{"compound": "marcasite FeS2", "space_group": "Pnnm", "system": "-1.6% uniaxial strain along [001]", "method": "LDA", "lattice constant a [Å]": 4.377, "lattice constant b [Å]": 5.316, "lattice constant c [Å]": 3.274, "density [g/cm³]": 5.231, "mean distance to the nearest neighbour [Å]": 2.182, "shortest distance from Fe to its first shell of neighbours [Å]": 2.182, "measured": "FeS2 (Pnnm): a = 4.445, b = 5.425, c = 3.386 Å (diffraction, on the paper's own axes); unstrained FeS2 (marcasite, Pnnm): density = 4.88 g/cm³ (specific gravity of mineral)"}
{"compound": "ordered Hf₀.₅Zr₀.₅NbS₄", "space_group": "C2/m", "method": "r2SCAN+rVV10", "remark": "doubtful: it includes the strain energy of another functional's geometry", "formation energy [eV per atom]": -1.50}
{"compound": "Ga5AlP6", "space_group": "Cm", "system": "-3% uniaxial strain along [010], other dimensions held", "method": "PBE+D3", "hole mass (harmonic mean over directions) [m_e]": 0.240}
{"compound": "anhydrite (calcium sulphate)", "space_group": "Cmcm", "system": "+1.6% [100] uniaxial strain", "method": "mBJ", "remark": "doubtful", "hole mass (harmonic mean over directions) [m_e]": 5.545}
{"compound": "stannite-type copper zinc tin selenide", "system": "+4.5% (001) biaxial strain", "method": "GGA-PBEsol", "calculated band gap [eV]": 0.00, "measured": "unstrained Cu2ZnSnSe4 (kesterite): band gap = 1.0 eV (direct)"}
{"compound": "ordered Si₀.₆₂₅Ge₀.₃₇₅", "space_group": "P4̄3m", "system": "-1% (110) biaxial strain", "method": "GGA-PBEsol", "remark": "doubtful: the gap is so narrow that the bands may be inverted", "electron effective mass [electron masses]": 0.32}
{"compound": "calcium lead fluoride Ca₃PbF₈", "space_group": "P4/mmm", "system": "applied [110]–[001] shear of +1.8%", "method": "GGA-PBE", "hole mass (harmonic mean over directions) [m_e]": 3.084, "energy relative to the unstrained cell [meV/atom]": 0.355, "shear stress [GPa]": 0.449}
{"compound": "Er2CoC4", "space_group": "Ibam", "method": "GGA-PBE", "lattice constant a [Å]": 7.426, "lattice constant b [Å]": 9.486, "lattice constant c [Å]": 5.011}
{"compound": "NbBi", "space_group": "I41md", "system": "+0.8% biaxial strain in the (001) plane", "method": "PW91", "volume [Å³ per atom]": 23.4}
{"compound": "Al1 As1 Ga2 P2", "space_group": "P3m1", "system": "P = 6 GPa", "method": "GFN1-xTB (tight binding)", "volume [Å³ per atom]": 20.7}
{"compound": "wurtzite aluminium nitride", "method": "B3LYP", "calculated smallest direct gap [eV]": 5.981, "measured": "band gap = 6.2 eV (2H, direct)"}
{"compound": "hexagonal lithium iodide", "system": "-2.25% (0001) biaxial strain", "method": "GGA-PBEsol", "static dielectric constant": 4.9, "measured": "unstrained LiI (Fm-3m): static permittivity = 16.85"}
{"compound": "vanadium zirconium selenide VZrSe₄", "system": "sheet", "method": "LDA", "density of states within about 0.2 eV of the Fermi level [states/eV per atom]": 0.607, "spin polarisation near the Fermi level [%]": 66.38, "largest spin moment on one atom [μB]": 0.964}
{"compound": "MnCoNi2", "space_group": "Pmmm", "system": "-2.4% uniaxial strain along [100]", "method": "GGA-PBEsol", "volume [Å³ per atom]": 10.5}
{"compound": "zirconium chromium nitride ZrCrN₂", "space_group": "R3̄m", "system": "P = 6 GPa", "method": "GGA-PBEsol", "magnetic moment [μB per atom]": 0.50}
{"compound": "ordered Ge₀.₂Si₀.₈C", "space_group": "R3m", "method": "optB88-vdW", "electron effective mass [electron masses]": 0.31}